| Crystal | Space group | Case | Method | Remark | Result | experiment |
|---|---|---|---|---|---|---|
| BC2N | P222_1, orthorhombic | - | DFT (PBE) | - | unit-cell parameter a 3.602 angstrom; lattice parameter b 3.650 angstrom; cell length c 3.608 angstrom; density 3.420 g cm⁻³; mean nearest-neighbour distance 1.555 angstrom | - |
| tetragonal strontium acetylide | I4/mmm, tetragonal | - | HSE06@PBE | - | calculated energy band gap 2.93 eV | - |
| NbPtSe2Te2 | P2/m, monoclinic | - | DFT (PBE) | doubtful: it includes the strain energy of another functional's geometry | ΔHf -0.31 eV per atom | - |
| ZrO2 (zirconium oxide) | Pca2_1, orthorhombic | pressure: 8 GPa | DFT (PBE) | - | unit-cell parameter a 5.251 angstrom; lattice parameter b 5.040 angstrom; cell length c 5.057 angstrom; density 6.116 g cm⁻³; mean nearest-neighbour distance 2.062 angstrom; average Zr-site bond length (7 nearest neighbors) 2.152 angstrom | ZrO2 (Pca21): a = 5.26, b = 5.068, c = 5.077 Å (diffraction, on the paper's own axes); ZrO2 (phase not stated) at ambient pressure: density = 6 g/cm³ (commercial gauge block ceramic) |
| Zn3Al2O6 | R3m, rhombohedral | - | DFT (PBEsol) | - | ΔHf -2.17 eV per atom | - |
| B20 CoSi | P213 | at 6 GPa | DFT (r2SCAN) | - | calculated energy band gap 0.00 eV | - |
| Cd3ZnS4 | Cmmm | - | AM05 | - | calculated energy band gap 0.16 eV | - |
| CdZn3O4 | Cm, monoclinic | pressure: 4 GPa | DFT (r2SCAN) | - | harmonic average of the effective mass of holes over crystal directions 0.432 m_e | - |
| Li2CaSiO4 (lithium calcium orthosilicate) | P3_121, trigonal | - | PET-OMat-S (machine-learned potential) | - | V/N 10.9 Å3/atom | Li2CaSiO4 (I-42m): volume = 10.33 Å³/atom (diffraction) |
| CoNiSi4 | P4/mmm, tetragonal | biaxial ε∥ = +1%, (001) plane | MACE-MPA-0 (machine-learned potential) | - | strain energy 1.541 meV per atom; mean in-plane stress σ∥ (positive = tensile) 1.874 GPa | - |
| K2YV5O15 | Cmmm, orthorhombic | - | PBE+U | - | V/N 11.9 Å3/atom | - |
| MnFe3N | Pm-3m | -3% uniaxial strain along [110], other dimensions held | DFT (LDA) | doubtful | strain energy 9.884 meV per atom; stress along the uniaxial loading direction (positive for tension) -6.411 GPa | - |
| L12 yttrium trialuminide | Pm-3m, cubic | - | PET-OMat-S (machine-learned potential) | - | V/N 19.4 Å3/atom | - |
| HgZnSTe | R3m, rhombohedral | - | SevenNet-0 (machine-learned potential) | - | ΔHf -0.31 eV per atom | - |
| In3GaS4 | Cm, monoclinic | at the lattice parameters of In3GaSe4 | PBE+D3(BJ) | - | electron effective mass m* 0.14 m_e | - |
| Hf4S3Te3Se2 | - | two-dimensional crystal | DFT (PBE) | - | workfunction 4.95 eV | - |
| PbSnO3 | Pm-3m | on the lattice of PbTiO3 | DFT (PBE) | without LO-TO splitting | highest optical phonon frequency at Γ 809 cm⁻¹ | - |
| GeSi2O6 | C2, monoclinic | (001)-plane biaxial strain: +2%, cell clamped out of plane | DFT (PBE) | - | mean nearest-neighbour distance 1.646 angstrom; shortest bond length from Ge to its first coordination sphere 1.754 angstrom; longest Ge bond length in the first coordination shell 1.755 angstrom | - |
| SnSSe | P2/m, monoclinic | +1% [001] uniaxial strain | MACE-MPA-0+D3(BJ) (machine-learned potential) | - | lowest q = 0 optical phonon frequency ν_opt (minus sign if imaginary) 63.91 cm⁻¹ | - |
| WMoO6 | P42_12, tetragonal | - | PET-MAD-S 1.6 (machine-learned potential) | without LO-TO splitting | highest optical phonon frequency at Γ 1029 cm⁻¹ | - |
| NiCu4Al2 | R3m, rhombohedral | biaxial ε∥ = +1.5%, (0001) plane | PET-OMat-S (machine-learned potential) | - | V/N 12.8 Å3/atom | - |
| Cu2MnHfF8 | I-4, tetragonal | - | PBE+U | - | calculated band gap on the k-point mesh, which may exceed the true gap (0 if below 0.1 eV) 0.43 eV | - |
| Hf2ZrVN4 | Pmm2 | - | MACE-MPA-0 (machine-learned potential) | - | lowest q = 0 optical phonon frequency ν_opt (minus sign if imaginary) 82.50 cm⁻¹ | - |
| PbBi2HfO6 | R3, rhombohedral | - | DFT (LDA) | - | V/N 15.0 Å3/atom | - |